r²SCAN+rVV10 run on β-KBiP2Se6 finished: cell volume per atom = 27.0 Å^3/atom; vs observed: volume = 27.13 Å³/atom (diffraction)
r2SCAN run on low quartz (silicon dioxide) finished: cell volume per atom = 12.6 Å^3/atom; vs observed: volume = 12.56 Å³/atom (diffraction)
PBE run on Rb2CrMoF6 (space group Fm-3m, #225) finished: cell volume per atom = 16.9 Å^3/atom
r2SCAN run on VMnB2 (space group C2/c, #15) finished: cell volume per atom = 8.7 Å^3/atom
r2SCAN run on double perovskite Sr2CrRuO6 (space group Fm-3m, #225) finished: cell volume per atom = 11.7 Å^3/atom
r²SCAN+rVV10 run on Ac3SnS3 (space group C2, #5) finished: cell volume per atom = 28.7 Å^3/atom
r2SCAN run on Rb2Te3 (space group Cmc2_1, #36) finished: cell volume per atom = 42.2 Å^3/atom; vs observed: Rb2Te3 (Pnma): volume = 40.83 Å³/atom (diffraction)
r2SCAN run on U2ReOs (space group Pmm2) finished: cell volume per atom = 18.1 Å^3/atom
r2SCAN run on LiO3 (lithium ozonide) (space group Cm, #8) finished: cell volume per atom = 9.4 Å^3/atom; vs observed: LiO3 (Imm2): volume = 9.78 Å³/atom (diffraction)
r2SCAN run on HgF2 (mercury(II) fluoride) (space group Pmm2, #25) finished: cell volume per atom = 14.5 Å^3/atom; vs observed: HgF2 (Fm-3m): volume = 14.17 Å³/atom (diffraction)
r²SCAN+rVV10 run on Zr3N3ICl3 (space group P-1, #2) finished: cell volume per atom = 22.1 Å^3/atom
r2SCAN run on SrAu2Si2 (space group I4/mmm, #139) finished: cell volume per atom = 19.9 Å^3/atom; vs observed: volume = 19.36 Å³/atom (diffraction)
r2SCAN run on Sr2CaF6 (space group P3112) finished: cell volume per atom = 15.2 Å^3/atom
PBE run on Nb5C3Te4 (space group P-3m1, #164) finished: cell volume per atom = 19.2 Å^3/atom
r2SCAN run on TaNiB2 (space group Pnma, #62) finished: cell volume per atom = 9.5 Å^3/atom; vs observed: volume = 9.58 Å³/atom (diffraction)
r²SCAN+U run on majindeite (Mg2Mo3O8) finished: cell volume per atom = 11.0 Å^3/atom; vs observed: volume = 10.93 Å³/atom (293 K, diffraction)
r2SCAN run on GdRhBi (space group Pnma, #62) finished: cell volume per atom = 22.8 Å^3/atom
r2SCAN run on Na4Ir5Pd3B8 (space group P2, #3) finished: cell volume per atom = 14.4 Å^3/atom
r²SCAN+rVV10 run on inverse spinel FeGa2O4 (space group Imma, #74) finished: cell volume per atom = 10.3 Å^3/atom
r2SCAN run on InAlSb2 (space group I-42d) finished: cell volume per atom = 32.1 Å^3/atom
r²SCAN+D4 run on P2O2F4 (space group P21/m) finished: cell volume per atom = 15.1 Å^3/atom
r²SCAN+rVV10 run on Y3Th3O4Te10 (space group Amm2, #38) finished: cell volume per atom = 24.7 Å^3/atom
PBE run on Ta4WOsB4 (space group P4/mnc, #128) finished: cell volume per atom = 12.1 Å^3/atom
HSEsol run on KAgTe (space group P-6m2, #187) finished: cell volume per atom = 31.6 Å^3/atom